Volume, by material and method

sodalite-type Li4Be3(AsO4)3Cl: calculated: r2SCAN 12.1 Å³/atom | measured: 12.15 Å³/atom (298 K, diffraction)
BiCd4O(BO3)3 (Cm): calculated: PBE 12.7 Å³/atom; HSE06 12.29 Å³/atom; r2SCAN 12.22 Å³/atom | measured: 12.21 Å³/atom (293 K, diffraction)
C2H14F4O5SZr (P-1): calculated: r²SCAN+rVV10 9.13 Å³/atom; rVV10 9.416 Å³/atom; SevenNet-0+D3(BJ) (machine-learned potential) 9.546 Å³/atom | measured: 9.93 Å³/atom (293 K, diffraction)
C5H11N (P21/c): calculated: r²SCAN+rVV10 7.45 Å³/atom | measured: 8.03 Å³/atom (150 K, diffraction)
Na2Y2B2TeO10 (P21/c): calculated: r2SCAN 12.06 Å³/atom; r²SCAN+rVV10 11.93 Å³/atom | measured: 12.00 Å³/atom (293 K, diffraction)
C18H12O14Yb2 (P-1): calculated: r²SCAN+rVV10 10.46 Å³/atom | measured: 10.81 Å³/atom (295 K, diffraction)
Np3S5 (Pnma): calculated: r2SCAN 22.45 Å³/atom | measured: 21.89 Å³/atom (100 K, diffraction)
C2H3InO5 (I-42d): calculated: r2SCAN 10.85 Å³/atom; r²SCAN+rVV10 10.57 Å³/atom | measured: 10.66 Å³/atom (298 K, diffraction)
NaNp2F9 (Pnma): calculated: r²SCAN+U 13.88 Å³/atom; r2SCAN 13.85 Å³/atom | measured: 14.08 Å³/atom (diffraction)
C10H14N2O8P2Zn2 (P21/c): calculated: r²SCAN+rVV10 10.2 Å³/atom | measured: 10.66 Å³/atom (293 K, diffraction)
alpha-Mg2P2O7 (P21/c): calculated: MACE-MPA-0 (machine-learned potential) 11.21 Å³/atom; r2SCAN 10.88 Å³/atom; PBEsol 10.95 Å³/atom | measured: 10.84 Å³/atom (diffraction); 10.82 Å³/atom (296 K, diffraction)
ferrite (Fe): calculated: HSE06 12.34 Å³/atom; r2SCAN 11.75 Å³/atom; PBEsol 10.83 Å³/atom | measured: 11.70 Å³/atom (8 K, diffraction); 11.78 Å³/atom (diffraction); 11.73 Å³/atom (diffraction)